Computed values

## orthorhombic intermetallic FeRhPt4 [Amm2, #38]
LDA results
remark: doubtful: it includes the strain energy of another functional's geometry
ΔH_f: 0.00 eV/atom

## TaCrIr6 [P4/mmm]
r2SCAN results
ΔH_f: -0.46 eV/atom

## tetragonal potassium calcium bromide (K2CaBr4) [I4/mmm, #139]
r2SCAN results
ΔH_f: -2.19 eV/atom

## trigonal ordered CdBeSe0.5Te1.5 [P3m1, #156]
HSE06 results
ΔH_f: -0.44 eV/atom

## Y2CoPd3 [R-3m]
r2SCAN results
ΔH_f: -0.62 eV/atom

## LaZrAgN [Cmcm]
vdW-DF-C09 results
remark: doubtful: it includes the strain energy of another functional's geometry
ΔH_f: -1.16 eV/atom

## monoclinic intermetallic RhCu7 [P2/m, #10]
vdW-DF-C09 results
remark: doubtful: it includes the strain energy of another functional's geometry
ΔH_f: 0.03 eV/atom

## cubic intermetallic ScBi [Pm-3m, #221]
MACE-MPA-0 (machine-learned potential) results
ΔH_f: -0.43 eV/atom

## trigonal barium iridium lead oxide (BaIrPbO6) [P312, #149]
SevenNet-l3i5 (machine-learned potential) results
ΔH_f: -1.28 eV/atom

## tetragonal intermetallic PdAgSn4 [P4/mmm, #123]
RPA@r2SCAN results
ΔH_f: -0.12 eV/atom

## Pb2HfZrO6 [Fm-3m]
SevenNet-l3i5 (machine-learned potential) results
ΔH_f: -2.46 eV/atom

## monoclinic Cs2KHSe2O8 [C2/m, #12]
HSE06 results
ΔH_f: -1.29 eV/atom

## trigonal intermetallic Rh4NiFe5 [P3m1, #156]
PBEsol results
ΔH_f: 0.10 eV/atom

## monoclinic ordered GeSb2Se0.5Te3.5 [Pm, #6]
r2SCAN+rVV10 results
ΔH_f: -0.12 eV/atom

## monoclinic zirconium iron nickel antimonide (Zr4FeNiSb2) [Pm, #6]
N12 results
ΔH_f: -0.66 eV/atom

## CuAlF6 [P3]
optPBE-vdW results
remark: doubtful: it includes the strain energy of another functional's geometry
ΔH_f: -2.56 eV/atom

## trigonal ordered Ba0.5Sr0.5RhO3 [P3m1, #156]
rev-vdW-DF2 results
remark: doubtful: it includes the strain energy of another functional's geometry
ΔH_f: -1.85 eV/atom

## anatase-type ZrO2
PBEsol results
ΔH_f: -3.50 eV/atom
measured: ZrO2 (P21/c): formation enthalpy -1101 kJ/mol (at 298.15 K)

## cubic cesium silver rhodium chloride (Cs2AgRhCl6) [Fm-3m, #225]
LDA results
remark: doubtful: it includes the strain energy of another functional's geometry
ΔH_f: -1.49 eV/atom

## triclinic intermetallic PdAgSn6 [P-1, #2]
PBEsol results
ΔH_f: -0.13 eV/atom

## monoclinic intermetallic Y2Pd6Al [C2/m, #12]
LDA results
remark: doubtful: it includes the strain energy of another functional's geometry
ΔH_f: -0.85 eV/atom

## monoclinic Hf4PdPtNi2Si4 [Pm, #6]
TPSS results
remark: doubtful: it includes the strain energy of another functional's geometry
ΔH_f: -0.77 eV/atom

## orthorhombic intermetallic V11Cu [Immm, #71]
PET-OMat-S (machine-learned potential) results
ΔH_f: 0.03 eV/atom

## Co4Pt5Cd [P4/mmm]
r2SCAN results
ΔH_f: -0.17 eV/atom